Computed values

At the DFT-LDA level, half-Heusler TiCoAs shows a Poisson's ratio (Hill average) of 0.277, a longitudinal speed of sound in a polycrystal of 6.737 km/s, a transverse speed of sound in a polycrystal of 3.745 km/s and an elastic Debye temperature of 517.3 K.
At the HSE06 hybrid DFT level, cubic calcium scandate (CaSc2O4) in #227 shows a Poisson's ratio (Hill average) of 0.331, a longitudinal speed of sound in a polycrystal of 7.963 km/s, a transverse speed of sound in a polycrystal of 4.005 km/s and an elastic Debye temperature of 564.7 K.
At the DFT (PBEsol) level, orthorhombic Co-Pd compound CoPd in #51 (at 20 GPa) shows a Poisson's ratio (Hill average) of 0.354, a longitudinal speed of sound in a polycrystal of 6.146 km/s, a transverse speed of sound in a polycrystal of 2.919 km/s and an elastic Debye temperature of 429.8 K.
At the r2SCAN meta-GGA level, Cs2RbAsF6 in Fm-3m shows a Poisson's ratio (Hill average) of 0.330, a longitudinal speed of sound in a polycrystal of 3.542 km/s, a transverse speed of sound in a polycrystal of 1.784 km/s and an elastic Debye temperature of 216.2 K.
According to vdW-DF-C09, cubic Ir3CuN (iridium copper nitride) in #221 has a Poisson's ratio (Hill average) of 0.355, a longitudinal speed of sound in a polycrystal of 4.917 km/s, a transverse speed of sound in a polycrystal of 2.333 km/s and an elastic Debye temperature of 332.3 K.
At the r2SCAN meta-GGA level, fluorite-type magnesium fluoride shows a Poisson's ratio (Hill average) of 0.346. In experiments on MgF2 (P42/mnm), the Poisson's ratio is 0.269.
According to PBEsol+D3(BJ), cubic cesium hydride (CsH) in #225 (on the lattice of RbH) has a Poisson's ratio (Hill average) of 0.283, a longitudinal speed of sound in a polycrystal of 2.731 km/s, a transverse speed of sound in a polycrystal of 1.503 km/s and an elastic Debye temperature of 172.3 K.
According to DFT (PBEsol), cubic Cs3RbF4 (cesium rubidium fluoride) in #229 has a Poisson's ratio (Hill average) of 0.336.
According to r2SCAN meta-GGA, K2ZrTaS6 in Fm-3m has a Poisson's ratio (Hill average) of 0.277, a longitudinal speed of sound in a polycrystal of 5.918 km/s, a transverse speed of sound in a polycrystal of 3.284 km/s and an elastic Debye temperature of 377.2 K.
According to r2SCAN meta-GGA, cubic Ge3P4 in #215 has a Poisson's ratio (Hill average) of 0.194, a longitudinal speed of sound in a polycrystal of 5.645 km/s, a transverse speed of sound in a polycrystal of 3.478 km/s and an elastic Debye temperature of 418.4 K.
At the r2SCAN meta-GGA level, ceria (CeO2) in #225 shows a Poisson's ratio (Hill average) of 0.320, a longitudinal speed of sound in a polycrystal of 6.451 km/s, a transverse speed of sound in a polycrystal of 3.316 km/s and an elastic Debye temperature of 465.5 K. As measured, CeO2 (Fm-3m) has a Poisson's ratio of 0.311 (cubic), a longitudinal speed of sound of 6.357 km/s (cubic fluorite, ceramic, ultrasonic time of flight in Paris-Edinburgh press), a transverse speed of sound of 3.39 km/s (cubic fluorite, ceramic, ultrasonic time of flight in Paris-Edinburgh press) and a Debye temperature of 455 K (polycrystal, calorimetric, T^3 term of the heat capacity below 10 K).
According to DFT-LDA, Si in Pm-3m has a Poisson's ratio (Hill average) of 0.377, a longitudinal speed of sound in a polycrystal of 6.864 km/s, a transverse speed of sound in a polycrystal of 3.046 km/s and an elastic Debye temperature of 407.7 K. In the lab, Si (Fd-3m) shows a transverse speed of sound of 5.41 km/s and a Debye temperature of 647 K. In the lab, Si (diamond structure, Fd-3m) shows a longitudinal speed of sound of 8433 m/s, or 8.433 km/s. In the lab, Si (phase not stated) shows a Poisson's ratio of 0.22 (single crystal, listed for {111} silicon).
At the BEEF-vdW level, cubic Cs2NaGaBr6 (cesium sodium gallium bromide) in #225 shows a Poisson's ratio (Hill average) of 0.251, a longitudinal speed of sound in a polycrystal of 2.670 km/s, a transverse speed of sound in a polycrystal of 1.540 km/s and an elastic Debye temperature of 155.0 K.
At the HSE06 hybrid DFT level, tetragonal Sc-Ni-Cd compound Sc3Ni2Cd in #123 shows a Poisson's ratio (Hill average) of 0.261, a longitudinal speed of sound in a polycrystal of 5.245 km/s, a transverse speed of sound in a polycrystal of 2.984 km/s and an elastic Debye temperature of 377.8 K.
At the DFT (PBEsol) level, TiMo4Cu in F-43m shows a Poisson's ratio (Hill average) of 0.357, a longitudinal speed of sound in a polycrystal of 5.688 km/s, a transverse speed of sound in a polycrystal of 2.684 km/s and an elastic Debye temperature of 357.3 K.
At the r2SCAN meta-GGA level, YW4Cu3O12 in Im-3 shows a Poisson's ratio (Hill average) of 0.394.